Task: estimate the DFT (LDA) result for MgY2Te4 (C2/m).
Answer: calculated band-gap energy 0.9 eV

Task: estimate the optB86b-vdW result for tantalum-site gold in M-YTaO4 (C2/c) (1 in 4).
Answer: calculated max. energy gap near E_F 1.922 eV and calculated HOMO-LUMO energy gap ΔE_HL 1.454 eV
As measured, undoped YTaO4 (C2/c) has an optical gap of 5.0 eV (single crystal, absorption edge from Tauc plots of polarized transmittance).

Q: What does DFT (LDA) give for a (110)-oriented InAlAsSb surface (Pmn2_1) (3.7 Å film)?
A: The EA is 3.7 eV.

Q: What does HSEsol give for Al2Ge2O7 (P21/c)?
A: The calculated smallest valence-to-conduction band gap at the same k-point is 5.307 eV.